First-principles data

LaRh6Sb4 [P-6m2]
functional: r2SCAN+rVV10
volume: 18 Å³/atom

L12 LuGa3
functional: DFT (r2SCAN)
volume: 18 Å³/atom
experimental value: volume 18.11 Å³/atom (diffraction)

monoclinic Be2Sn2AsP3 [#5]
functional: DFT (r2SCAN)
volume: 20 Å³/atom

rhombohedral Fe3Rh2Ga3 [#160]
functional: DFT (r2SCAN)
volume: 13 Å³/atom

cubic Li2CuSn [#216]
functional: DFT (r2SCAN)
volume: 15 Å³/atom
experimental value: volume 15.49 Å³/atom (diffraction)

Zr3NbC4 [Pm-3m]
functional: DFT (r2SCAN)
volume: 13 Å³/atom

CuBe2GaS4 [I-42m]
functional: DFT (r2SCAN)
volume: 16 Å³/atom

trigonal Ge3Te2Se [#156]
functional: r2SCAN+rVV10
volume: 26 Å³/atom

tetragonal CaC2 [#139]
functional: r2SCAN+rVV10
volume: 16 Å³/atom
experimental value: CaC2 (P-1): volume 16.32 Å³/atom (diffraction)

tetragonal YCu4Al2 [#139]
functional: DFT (r2SCAN)
volume: 15 Å³/atom

monoclinic Zn3TeS2 [#9]
functional: DFT (r2SCAN)
volume: 22 Å³/atom

tetragonal Zn2GeS4 [#82]
functional: DFT (r2SCAN)
volume: 21 Å³/atom

pyrochlore Y2Ti2O7 [Fd-3m]
functional: DFT (r2SCAN)
volume: 12 Å³/atom
experimental value: volume 11.70 Å³/atom (293 K, diffraction)

hexagonal Ti2SbP [#194]
functional: DFT (r2SCAN)
volume: 18 Å³/atom

tetragonal TaAs [#109]
functional: DFT (r2SCAN)
volume: 17 Å³/atom

rhombohedral Sc3Te4 [#160]
functional: r2SCAN+rVV10
volume: 29 Å³/atom